Computed values

hexagonal close-packed Al, -1.6% [0001] uniaxial strain by vdW-DF2 => cell volume per atom 17.4 Å^3/atom; vs measured: unstrained Al (Fm-3m): volume 16.41 Å³/atom (diffraction)
Ba4PI4Br (C2/m, #12), (100) plane strained biaxially by +0.8% by PBEsol => cell volume per atom 44.7 Å^3/atom
LiCdCl3 (Pm-3m) by PBEsol => cell volume per atom 26.8 Å^3/atom
CaMg3O4 (Pmmm, #47) by PET-OMat-S+D3(BJ) (machine-learned potential) => cell volume per atom 10.5 Å^3/atom
Cu4InLa3O8 (R-3m, #166) by PBEsol => cell volume per atom 16.7 Å^3/atom
InGaZnO4 (R3m), -2% biaxial strain in the (0001) plane by PBEsol => cell volume per atom 11.5 Å^3/atom
GaZn2Cu (P63/mmc, #194) by r2SCAN+SOC => cell volume per atom 14.4 Å^3/atom
Zn2Ge2P2SbAs (P1) by WC => cell volume per atom 22.3 Å^3/atom
YMn2Cu (R3m) by r²SCAN => cell volume per atom 16.4 Å^3/atom
PtS2Cl2 (C2/m, #12), +2.4% [010] uniaxial strain by vdW-DF-cx => cell volume per atom 20.6 Å^3/atom
HfSn2SiS2Se6 (Cm, #8) by rev-vdW-DF2 => cell volume per atom 24.9 Å^3/atom
KTlCu4Nb2S8 (Pm) by PBE0 => cell volume per atom 24.6 Å^3/atom
BaAl2C2 (P-3m1) by r²SCAN => cell volume per atom 15.3 Å^3/atom
Cs2TeCl4I2 (I4/mmm), at 4.5 GPa by PBEsol => cell volume per atom 29.5 Å^3/atom
L21 Ni2MnSb by HSE06 => cell volume per atom 13.9 Å^3/atom; vs measured: volume 13.50 Å³/atom (diffraction)
Si2GeO6 (Cc, #9) by r²SCAN => cell volume per atom 12.9 Å^3/atom
CuSn2 (C2/c, #15) by PET-OMAD-S (machine-learned potential) (remark: doubtful) => cell volume per atom 21.6 Å^3/atom
TlIr5 (Cmmm, #65) by r²SCAN => cell volume per atom 15.4 Å^3/atom
Ag2MgSiS4 (I-42m, #121), P = 2 GPa by PET-OMat-S+D3(BJ) (machine-learned potential) => cell volume per atom 20.6 Å^3/atom
Ag2PtNiO4 (P2/m, #10) by HSE06 => cell volume per atom 12.8 Å^3/atom
Zn2Cd3Se3STe (Cm, #8), +1% [010] uniaxial strain by HSE06 => cell volume per atom 26.9 Å^3/atom
ScHf3O2S2 (P3m1) by SevenNet-0 (machine-learned potential) (remark: doubtful: it relaxed to a cell whose proportions differ from the given one's by over 8%) => cell volume per atom 14.2 Å^3/atom
Ti2Si3 (Fdd2, #43) by r²SCAN => cell volume per atom 14.1 Å^3/atom
Rb2LaBiTe4 (P2/m) by r²SCAN => cell volume per atom 40.4 Å^3/atom
Sr2AuO4 (I4/mmm) by MACE-MPA-0 (machine-learned potential) => cell volume per atom 15.3 Å^3/atom
BI3 (P63/m), at 6 GPa by r2SCAN+D3(BJ) => cell volume per atom 28.7 Å^3/atom; vs measured: BI3 (P63/m) at ambient pressure: volume 38.48 Å³/atom (diffraction)
beta-GaS (P63/mmc), +3% uniaxial strain along [11-20] by HSE06+D3 => cell volume per atom 22.3 Å^3/atom; vs measured: unstrained GaS (P63/mmc): volume 21.57 Å³/atom (diffraction)
In3P2Sb (I-4m2, #119) by r²SCAN => cell volume per atom 28.7 Å^3/atom
NbBiCa2O6 (C2/m, #12) by LDA => cell volume per atom 13.5 Å^3/atom
Sr4As2ClBr (P2/m) by r²SCAN => cell volume per atom 32.3 Å^3/atom
NiNb (P4/mmm, #123) by PET-OMat-S (machine-learned potential) => cell volume per atom 14.4 Å^3/atom
AgNaF6 (R-3, #148) by PET-MAD-S 1.6 (machine-learned potential) => cell volume per atom 13.9 Å^3/atom